First-principles data

LuLa3Se6 (Pnnm) by DFT (r2SCAN) => atomic volume 27 Å3/atom; vs measured: volume = 26.68 Å³/atom (193 K, diffraction)
IrRh5Hf4 (C2/m) by DFT (r2SCAN) => atomic volume 16 Å3/atom
Mo2Zn3O9 (P2_1/m) by r2SCAN+U => atomic volume 15 Å3/atom; vs measured: volume = 14.68 Å³/atom (diffraction)
Sn3CuK (I4mm) by DFT (r2SCAN) => atomic volume 26 Å3/atom
lautite (CuAsS) by DFT (r2SCAN) => atomic volume 19 Å3/atom; vs measured: volume = 19.37 Å³/atom (diffraction)
Cd3LaAs3 (Cmcm) by DFT (r2SCAN) => atomic volume 26 Å3/atom
Nb12Bi3LuO36 (Cm) by r2SCANh => atomic volume 13 Å3/atom
Ag3Ti (Pmmn) by DFT (r2SCAN) => atomic volume 17 Å3/atom
MgSc3C (Pm-3m) by DFT (LDA) => atomic volume 18 Å3/atom
Zn3HgS4 (Pmn2_1) by r2SCAN+rVV10 => atomic volume 21 Å3/atom
ZrTi2S (P42/n) by DFT (r2SCAN) => atomic volume 16 Å3/atom
PdFe2 (Fd-3m) by DFT (r2SCAN) => atomic volume 13 Å3/atom
SnCs2F6 (P-3m1) by DFT (r2SCAN) => atomic volume 19 Å3/atom
GeAs4Te7 (P-3m1) by DFT (r2SCAN) => atomic volume 29 Å3/atom
ilmenite BiNaO3 by DFT (r2SCAN) => atomic volume 14 Å3/atom; vs measured: volume = 14.30 Å³/atom (diffraction)
As2TeSe2 (C2/m) by vdW-DF3-opt2 => atomic volume 25 Å3/atom